Simulation summary

tetragonal Pt8Ge [#139] by r2SCAN => energy of formation -0.09 eV/atom
rhombohedral NaLi2Sr8Cu2Si4I2Cl3 [#166] by r²SCAN+rVV10 => shear modulus 25 GPa, Young's modulus 59 GPa
BaBi2S4 [C2/c] by r2SCAN => shear modulus 7 GPa, Young's modulus 19 GPa
ScTaCo2Sb2 [I-42d] by r2SCAN => bulk modulus 149 GPa
tetragonal RuPt8 [#139] by r2SCAN => energy of formation -0.01 eV/atom
rhombohedral Li7NbO6 [#146] by HSE06 => calculated least direct gap 5.61 eV
orthorhombic CdZnSeS [#24] by HSE06 => calculated least direct gap 2.20 eV, calculated band gap with spin-orbit coupling 2.11 eV; vs measured: Cd0.5Zn0.5S0.5Se0.5 (wurtzite, P63mc): band gap 2.45 eV (film, 300 K, optical transmission), band gap 2.43 eV (film, 300 K, optical transmission)
orthorhombic Cs3Rb(SO4)Te [#26] by HSE06 => net moment 0.00 μB/atom
tetragonal K5In4Br9 [#139] by r²SCAN+rVV10 => energy of formation -1.40 eV/atom
orthorhombic Al2CS(101) surface [#21] by r2SCAN => surface energy 1.57 J/m2
CsRhPtGe2 [I-4m2] by r2SCAN => bulk modulus 44 GPa
rhombohedral (As4S6)(S8)3 [#146] by r²SCAN+rVV10 => volume 27.7 Å³/atom